DFT results

According to rSCAN, a two-dimensional (2D) nanosheet of HfSnS₄ has a calculated minimum vertical band gap of 1.330 eV.

At the GW (G0W0 from PBE) level, NaCl-type strontium sulfide (under 3 GPa pressure) shows a calculated minimum vertical band gap of 4.364 eV. In experiments on SrS (NaCl type, Fm-3m) at ambient pressure, the smallest direct gap is 4.83 eV (single crystal, 2 K, direct gap at X point).

According to PBEsol0, Pb2ZrTiO6 (P4mm) (remark: doubtful: the step to a band edge, which was taken from another method's bands, may not hold here) has a calculated minimum vertical band gap of 4.761 eV.

At the HSE06@PBE level, trigonal ordered ZnS₀.₅Se₀.₅ (P3m1) ([112̄0] axis strained uniaxially by -1.5%) shows a calculated minimum vertical band gap of 2.417 eV.

At the DFT (LDA) level, orthorhombic ordered Mg₀.₅Zn₀.₅O (Pmn2₁) shows a calculated minimum vertical band gap of 1.734 eV. Experimentally, Mg0.5Zn0.5O (alloy, P63mc) has a band gap of 4.5 eV (film).

At the rSCAN level, Ge2Si (P3m1) shows a calculated minimum vertical band gap of 1.032 eV.

At the B3PW91 level, cubic ordered Si₀.₁₂₅Ge₀.₈₇₅ (P4̄3m) (-1% biaxial strain parallel to (001)) (remark: doubtful: the step to a band edge, which was taken from another method's bands, may not hold here) shows a calculated minimum vertical band gap of 1.116 eV.

At the DFT-PBEsol level, monoclinic In₂ScAlN₄ (Pm) (at the lattice parameters of In₂GaAlN₄) shows a calculated minimum vertical band gap of 1.089 eV.

According to DFT-PBEsol, monoclinic Ga₅AlAs₆ (Cm) has a calculated minimum vertical band gap of 0.218 eV.

At the GW (G0W0 from PBEsol) level, cubic LaAlO3 (Pm-3m) (+2% biaxial strain in the (111) plane) shows a calculated minimum vertical band gap of 4.829 eV. Measurements on unstrained LaAlO3 (perovskite, R-3c) find a band gap of 5.6 eV.

According to HSE06@PBE, trigonal cadmium metaarsenate (CdAs₂O₆) (P3̄1m) (-1.5% biaxial strain parallel to (0001)) has a calculated minimum vertical band gap of 4.559 eV.

According to DFT-PBE, chalcopyrite magnesium silicon nitride (I4̄2d) (uniaxial strain ∥ [001]: +1.6%, transverse dimensions constant) has a calculated minimum vertical band gap of 3.726 eV. Experimentally, MgSiN2 (Pna21) has a smallest direct gap of 6.35 eV (film, optical transmittance).

According to DFT-PBEsol, tetragonal SrPbZrSnO₆ (I4̄) has a calculated minimum vertical band gap of 3.337 eV.

According to HSE06@PBE, monoclinic Mg₂CdHgTe₄ (Cm) has a calculated minimum vertical band gap of 1.612 eV.

At the DFT-HSE06 level, baddeleyite-type titanium dioxide (under 4 GPa pressure) shows a calculated minimum vertical band gap of 3.826 eV. In experiments on TiO2 (anatase, I41/amd) at ambient pressure, the smallest direct gap is 3.98 eV (experiment quoted from earlier work).

According to HSE06@PBE, monoclinic TaPO₅ (C2/c) (-1.2% biaxial strain parallel to (100)) has a calculated minimum vertical band gap of 5.615 eV.

At the PBE0 level, monoclinic Ge₂HfN₄ (P2₁/m) shows a calculated minimum vertical band gap of 3.619 eV.

At the B3LYP level, cubic Ba₃PbS₄ (Pm3̄m) shows a calculated minimum vertical band gap of 2.842 eV.

According to PBE0, PbSnS2 (R-3m) (on the lattice of PbSnSe2) has a calculated minimum vertical band gap of 1.402 eV.

According to HSE06@PBE, monoclinic Cd₂Zn₈S₈TeSe (Pm) has a calculated minimum vertical band gap of 1.555 eV.

According to HSE06@PBE, WMoO6 (P21/m) has a calculated minimum vertical band gap of 1.805 eV.

According to PBE+rVV10L+U, tetragonal bismuth cobaltite (BiCoO₃) (P4mm) (under 5 GPa pressure) has a calculated minimum vertical band gap of 1.163 eV.

According to TPSS, MgCd2S3 (P63mc) (at 3 GPa) has a calculated minimum vertical band gap of 1.937 eV.

At the DFT-PBE level, orthorhombic ordered Hf₀.₅Ti₀.₅O₂ (Pmmm) shows a calculated minimum vertical band gap of 1.871 eV.